Crystal, Symmetry, experiment, Method, Remark, Highest Γ-point phonon frequency [cm-1]
Co-Pd-Ni compound Co4Pd3Ni3, "P3m1, #156", -, DFT (PBEsol), without LO-TO splitting, 306
tin zinc sulfide (Sn3ZnS4), "R-3m, #166", -, PET-MAD-S 1.6 (machine-learned potential), without LO-TO splitting, 254
InRhF6, R-3, -, DFT-LDA, without LO-TO splitting, 583
Pd2AuNiSn4, P-3m1, -, MACE-MPA-0 (machine-learned potential), without LO-TO splitting, 203
TiNi3Si2, C2/m, -, PET-OMat-S (machine-learned potential), without LO-TO splitting, 477
NbPt2Se5Te, P3m1, -, r2SCAN+rVV10, without LO-TO splitting, 268
BaRh3Zn2, P6/mmm, -, vdW-DF-C09, without LO-TO splitting, 265
As1 Hf2 K1 O6, "Amm2, #38", -, PET-OMat-S (machine-learned potential), without LO-TO splitting, 774
CuAu-type copper indium disulfide, -, CuInS2 (I-42d): highest zone-centre phonon = 328 cm⁻¹ (infrared spectroscopy), WC, without LO-TO splitting, 304
InSeBr (indium selenobromide), "P63mc, #186", -, PBEsol+D3, without LO-TO splitting, 224
Ga2Sb2NP3, P3m1, -, PET-OMat-S (machine-learned potential), without LO-TO splitting, 480
C2H6N10S2, "P-1, #2", -, rVV10, without LO-TO splitting, 2914